[PBEsol] (11-20)-oriented ilmenite NaSbO3 surface (space group No. 148), 10.7-Å-thick slab: surface energy = 1.06 J/m²
[PBEsol] (001)-oriented orthorhombic IrSn4 surface (space group No. 68), 12.6-Å-thick slab: work function = 4.33 eV
[PBEsol] (110)-oriented tetragonal ordered Ge0.5Si0.5O2 surface (space group No. 109), 4.3-Å-thick slab: surface energy = 1.05 J/m²
[PBEsol] orthorhombic In2AlP2Sb (space group No. 44): calculated smallest direct gap = 0.291 eV
[LDA] rhombohedral Au5Sb (space group No. 155), germanium-on-antimony substitution, on 1 of 4 sublattice sites (remark: doubtful: it includes the strain energy of another functional's geometry): substitution energy = -0.18 eV
[vdW-DF2] Sc3AlIn2N6 (space group C2/m): formation energy = -1.17 eV per atom
[PBE] (110)-oriented tetragonal TiNbRu2 surface (space group No. 123), 4.4-Å-thick slab: mean distance to the nearest neighbour = 2.570 Å, distance between the film's outermost nuclei = 2.233 Å, shortest distance between two atoms = 2.562 Å
[r2SCAN] Ba3Ac (space group P63/mmc): density of states within about 0.4 eV of the Fermi level = 1.757 states/eV per atom
[PBE] trigonal InAl2P2As (space group No. 156): mean electron effective mass = 0.35 electron masses
[LDA] 3R-MoS2 (space group R3m): volume = 16.9 Å³ per atom [observed: volume 17.61 Å³/atom (diffraction)]
[PBEsol] monoclinic LaScO3 (space group No. 12): calculated band gap = 2.95 eV [observed: LaScO3 (Pnma): band gap 6.0 eV (onset of optical conductivity)]
[rVV10] bcc Ta: density of states within about 0.2 eV of the Fermi level = 1.288 states/eV per atom, mean Fermi velocity = 6.157 10⁵ m/s